Within MACE-MPA-0 (machine-learned potential), NaAgCdSnS₄ in I4̄, no. 82 is found to have an enthalpy of formation of -0.57 eV/atom.
CsMg₂Hg₂As₃ in Pmmm, no. 47 was studied in PBEsol+D3(BJ), where its enthalpy of formation equals -0.50 eV/atom.
La2AuCuGe2 in P3m1 was studied in AM05, where its enthalpy of formation equals -0.77 eV/atom.
Within PBEsol+D3(BJ), LaGaOSeS in P2₁/m, no. 11 (remark: doubtful: it includes the strain energy of another functional's geometry) is found to have an enthalpy of formation of -1.95 eV/atom.
Within r2SCAN, Ba₂MgB₂O₆ in R3̄m, no. 166 is found to have an enthalpy of formation of -3.05 eV/atom.
Within PET-OMat-S (machine-learned potential), MgYNi₂Si₂ in P3̄m1, no. 164 is found to have an enthalpy of formation of -0.64 eV/atom.
SrTaNO2 in P4mm was studied in HSE06, where its enthalpy of formation equals -2.49 eV/atom.
BaCu2Al in R-3m was studied in vdW-DF3-opt2, where its enthalpy of formation equals -0.23 eV/atom.
Mg₃Mo₂WRh₆ in Cmmm, no. 65 was studied in r2SCAN, where its enthalpy of formation equals -0.33 eV/atom.
Within r2SCAN, YAgNiB₂C in I4̄m2, no. 119 is found to have an enthalpy of formation of -0.28 eV/atom.
Within rVV10, MgTiAuPd in F-43m is found to have an enthalpy of formation of -0.53 eV/atom.
Within RPA@r2SCAN, BaSi2 in P63mc is found to have an enthalpy of formation of -0.34 eV/atom. Measurements on BaSi2 (Pnma) find a formation enthalpy of -140 kJ/mol, or -0.484 eV/atom (powder, Knudsen effusion vapour pressures).
Ba₂LaSbO₆ in Fm3̄m, no. 225 was studied in PBEsol, where its enthalpy of formation equals -2.67 eV/atom.
Within PBEsol, CaEr₂S₃ in P3̄m1, no. 164 is found to have an enthalpy of formation of -2.24 eV/atom.
Within r2SCAN, BaSrSb2O4Cl2 in Amm2 is found to have an enthalpy of formation of -2.32 eV/atom.
Lu4CNO2 in I4/mmm was studied in r2SCAN+rVV10 (remark: doubtful: it includes the strain energy of another functional's geometry), where its enthalpy of formation equals -2.42 eV/atom.
Cd₂CuInS₄ in I4̄2m, no. 121 was studied in PET-MAD-S 1.6 (machine-learned potential), where its enthalpy of formation equals -0.74 eV/atom.
Within optB86b-vdW, Al₅PBi₂Sb₂ in Imm2, no. 44 (remark: doubtful: it includes the strain energy of another functional's geometry) is found to have an enthalpy of formation of -0.10 eV/atom.
Within PET-OMAD-S (machine-learned potential), ZrNbMo2Ge2 in P4mm is found to have an enthalpy of formation of -0.47 eV/atom.
CoNi₂Cd₃ in P4/mmm, no. 123 was studied in PET-OMat-S (machine-learned potential), where its enthalpy of formation equals 0.18 eV/atom.
Within LDA, RbIrS2 in R-3m is found to have an enthalpy of formation of -0.87 eV/atom.
As₄O₇ in P1̄, no. 2 was studied in PBEsol, where its enthalpy of formation equals -1.15 eV/atom.
NiIn₄ in Pm3̄m, no. 221 was studied in rev-vdW-DF2, where its enthalpy of formation equals 0.00 eV/atom.
Within SCAN+rVV10, HP1-SiS₂ is found to have an enthalpy of formation of -0.82 eV/atom. Experiment gives SiS2 (Ibam) a formation enthalpy of -250.6 kJ/mol (298 K).
ordered LaCr₂Si₀.₅Ge₁.₅C in I4mm, no. 107 was studied in PBEsol, where its enthalpy of formation equals -0.45 eV/atom.
TaRu₃Co₂ in P6̄m2, no. 187 was studied in SevenNet-0 (machine-learned potential), where its enthalpy of formation equals 0.09 eV/atom.
NbNi₆Ga in P6̄m2, no. 187 was studied in PBEsol, where its enthalpy of formation equals -0.29 eV/atom.
TaNbAu3 in Cmcm was studied in PET-OMAD-S (machine-learned potential), where its enthalpy of formation equals -0.15 eV/atom.
ZrHf₂SSe₅ in P3m1, no. 156 was studied in PBEsol (remark: doubtful: it includes the strain energy of another functional's geometry), where its enthalpy of formation equals -1.38 eV/atom.
Within LDA, Hf₃Sc₂Zn in P4/mmm, no. 123 is found to have an enthalpy of formation of -0.04 eV/atom.
Within r2SCAN, MgZrGa₂ in P4/mmm, no. 123 is found to have an enthalpy of formation of -0.49 eV/atom.
Within r2SCAN, VPd₂Ni₂ in C2/m, no. 12 is found to have an enthalpy of formation of -0.12 eV/atom.